Computed values

According to DFT (PBEsol), a neutral Al vacancy in Zr2Al (space group I4/mcm) (under -0.8% of biaxial strain in the (001) plane, 24-atom cell, Zr-rich) has a formation energy of 1.34 eV.
At the r2SCAN+rVV10 level, the thortveitite-type Mg2As2O7(110) surface (film thickness 15.3 Å) shows an IP of 7.99 eV.
At the DFT (PBE) level, the monoclinic Ni3Sn2Sb2(001) surface (space group C2/m) (film thickness 15.6 Å) (remark: doubtful: the k-mesh, or the interpolation on it, may be too coarse) shows an electronic DOS in a window of about ±0.2 eV centered on the Fermi energy of 0.546 states/eV per atom.
At the DFT (PBE) level, a neutral oxygen vacancy (6-fold site) in tetragonal ordered Ba0.5Sr0.5NbO3 (space group P4/mmm) (supercell size: 30 atoms, reference: pure elements) shows a formation energy of 6.01 eV.
According to HSEsol, the β-Li3Sb(110) surface (film thickness 13.9 Å) has an IP of 4.29 eV. Experiment gives Li3Sb (α, Na3As type, P63/mmc) an ionisation energy of 3.9 eV (photoemissive threshold).
According to DFT (PBEsol), the trigonal IrCoNiSi6(11-20) surface (space group P3m1) (film thickness 5.8 Å) has an E_vac − E_F of 4.88 eV.
According to DFT (PBE), chalcopyrite CdGeAs2 (space group I-42d) has a formation energy of -0.10 eV per atom. In the lab, it shows a formation enthalpy of -64.8 kJ/mol.
According to r2SCAN meta-GGA, a neutral Pd vacancy in L10 PdPt (space group P4/mmm) (32-atom cell, Pd-rich) (remark: doubtful: it includes the strain energy of another functional's geometry) has a formation energy of 1.16 eV.
According to DFT (PBE), Na substituting for Sr in SrCaTi2O6 (space group I-42m) (1 in 4) has a ΔE_sub of 4.45 eV.
According to DFT (PBEsol), a neutral gold vacancy in monoclinic AuCu3Sn4 (space group P2/m) (cell size N_atoms = 32) has an electronic DOS in a window of about ±0.4 eV centered on the Fermi energy of 0.376 states/eV per atom.
According to DFT (PBEsol), the WC-type TaC(11-20) surface (film thickness 6.0 Å) has a mean NN distance of 2.106 Å, a slab thickness between the outermost nuclei of 4.321 Å and a closest atom–atom distance of 2.033 Å.
According to DFT (PBEsol), monoclinic SrHfZnCd3Sb4 (space group Pm) has an electronic DOS in a window of about ±0.4 eV centered on the Fermi energy of 0.374 states/eV per atom and an energy of mixing ΔE_mix (reference states: SrHfZn4Sb4 and SrHfCd4Sb4, both in space group P2/m) of -2.678 meV/atom.
At the SevenNet-0 (machine-learned potential) level, tetragonal LaRhSi3 (space group I4mm) shows a formation energy of -0.85 eV per atom.
According to DFT (PBEsol), zinc on the silicon site (site 1 of 2) in trigonal Pt6TiSi2 (space group P3) (1/6 substitution) has an electronic DOS in a window of about ±0.4 eV centered on the Fermi energy of 0.254 states/eV per atom.
According to PBE+D3(BJ), the hexagonal LaAgO2(11-20) surface (space group P63/mmc) (film thickness 3.8 Å) has an electron affinity χ of 1.59 eV.
At the DFT (PBE) level, antimony on the silicon site in tetragonal ordered BeSi0.5Ge0.5As2 (space group I-4) (1/5 substitution) shows a cell parameter a of 5.441 Å, a lattice constant c of 10.93 Å, a mean distance between the dopant and its 4 nearest neighbours of 2.672 Å and a ΔV/V (per-atom volumes) of 1.945 %.
According to DFT-LDA, S substituting for Ge (next to 3 Ge and 1 Si) in SiGe (space group P21/m) (under +2% of biaxial strain in the (001) plane ({110} on the underlying cubic axes), 1 in 16) has a computed gap between the highest occupied and lowest unoccupied levels of 0.000 eV.
According to DFT-LDA, a neutral Li interstitial in TiSiO4 (space group I-4) (24-atom cell) has a net spin magnetization integrated over the cell of 0.999 μB and a maximum atom-resolved spin moment of 0.592 μB.
At the r2SCAN meta-GGA level, the tetragonal ordered RbCl0.5I0.5(110) surface (space group P4/mmm) (film thickness 11.7 Å) shows an electron affinity χ of 1.17 eV.
At the MS2 level, tetragonal HfVPd2Ni4Ge4 (space group I4mm) shows an electronic DOS in a window of about ±0.4 eV centered on the Fermi energy of 0.769 states/eV per atom.
According to PBE+D3(BJ), a nanosheet of hexagonal MoSeTe (space group P63mc) (layer count 1) has a formation energy of -0.33 eV per atom.
At the DFT (PBE) level, the rhombohedral LiGeSi(11-20) surface (space group R3m) (film thickness 11.6 Å) shows a surface energy per unit area of 0.82 J m-2.
According to SevenNet-l3i5+D3(BJ) (machine-learned potential), rhombohedral SnZnSe2 (space group R3m) has a single-crystal elastic constant C44 of 5.37 GPa and a ν (Hill average) of 0.363.
According to DFT (PBEsol), a (100) film of FeAs2 (about 10 Å thick, with Sb for the outermost As) has a computed band-gap energy of 0.00 eV.
At the HSE06@PBE level, the wurtzite GaP(11-20) surface (space group P63mc) (film thickness 11.6 Å) shows a computed E_g^dir of 2.461 eV. Measurements on GaP (P63mc) find a band gap of 2.19 eV (nanostructure, film, 10 K, photoluminescence excitation).
According to r2SCAN+D3(BJ), a nanosheet of 1T-PtSe2 (layer count 1) has an electron affinity χ of 4.36 eV.
According to DFT (PBE), the (010) surface of In2AuSb3 (space group Imm2) (14.0 Å film) (remark: doubtful: it includes the strain energy of another functional's geometry) has a surface energy per unit area of 0.33 J m-2.
According to DFT (PBEsol), a neutral native fluorine interstitial in rhombohedral CdPtF6 (space group R-3) (cell size N_atoms = 32) has a largest displacement magnitude among host-lattice atoms of 1.088 Å.
According to PBE+D3(BJ), V substituting for W in WSeTe (space group P63mc) (under -1.5% of biaxial strain in the (0001) plane, 1 in 8) (remark: doubtful) has a net spin magnetization integrated over the cell of 0.253 μB and a maximum atom-resolved spin moment of 0.102 μB.
At the r2SCAN meta-GGA level, monoclinic InGaAl4P4As2 (space group C2) shows a static dielectric constant of 10.7.
According to optB88-vdW, tetragonal Li2In5Ag (space group I4/mmm) has an electronic DOS in a window of about ±0.4 eV centered on the Fermi energy of 0.354 states/eV per atom.
According to r2SCAN+D3(BJ)-ATM, a neutral oxygen vacancy (next to 1 Hf, 1 Ti and 1 Zr) in orthorhombic ordered Hf0.25Ti0.25Zr0.5O2 (space group C222) (cell size N_atoms = 36) has a computed largest gap near E_F of 3.015 eV and a computed gap between the highest occupied and lowest unoccupied levels of 0.498 eV.